Computed values

ordered Zr0.5Ti0.5Ge (0 1 0) (Amm2, orthorhombic), 5.8 Å film; LDA; work function 3.77 eV
FeCrTe2 (0 1 0) (Imm2, orthorhombic), 5.7 Å film; PET-OMat-S (machine-learned potential); γ_surf 0.73 J m-2
ZrOSe (P213), (001) surface, 8.7 Å film; HSE03; calculated direct gap Eg,dir 2.421 eV
PdTiSi2 (0 1 0) (Pmn21, orthorhombic), 11.8 Å film; PBEsol; near-Fermi-level density of states (DOS, window half-width ≈ 0.2 eV) 0.613 states/eV per atom
RbC2N3 (0 1 0) (Pbcm, orthorhombic), 9.8 Å film; rSCAN; calculated direct gap Eg,dir 4.858 eV
Mo2SSe3 (Pmn21), sheet, 1 layer; HSE06@PBE (remark: doubtful); E_vac − E_VBM 5.71 eV
orthorhombic InS (Pnnm), (001) surface, 7.9 Å film; HSE06; calculated direct gap Eg,dir 2.183 eV [lab value: bulk InS (orthorhombic, Pnnm): smallest direct gap = 2.58 eV (single crystal, 10 K, optical absorption)]
SnGe2Si3N8 (Pm, monoclinic), neutral V(Ge) (site 2 of 2), 28-atom cell; PBE; average outward displacement of the defect's nearest neighbors 0.017 angstrom; largest displacement magnitude among host-lattice atoms 0.867 angstrom